{"compound": "CsKNaH2F", "space_group": "I4mm", "method": "PBEsol", "remark": "doubtful: the cell and its end members may not have kept one structure", "energy of mixing from CsNa2H2F and CsK2H2F in the Immm structure [meV/atom]": 11.02}
{"compound": "Ga3Al3P2Sb4", "space_group": "P3m1", "method": "LDA", "remark": "doubtful: it includes the strain energy of another functional's geometry", "formation energy [eV per atom]": -0.15}
{"compound": "Li2O", "space_group": "P42/mnm", "system": "-2.4% biaxial strain in the (110) plane", "lab value": "unstrained Li2O (antifluorite, Fm-3m): highest zone-centre phonon 520 cm⁻¹ (powder, Raman spectroscopy)", "method": "r²SCAN+D3(BJ)-ATM", "remark": "without LO-TO splitting", "highest zone-center phonon [cm⁻¹]": 769}
{"compound": "Mg2InAl3O8", "space_group": "R-3m", "method": "AM05", "calculated band gap [eV]": 3.62}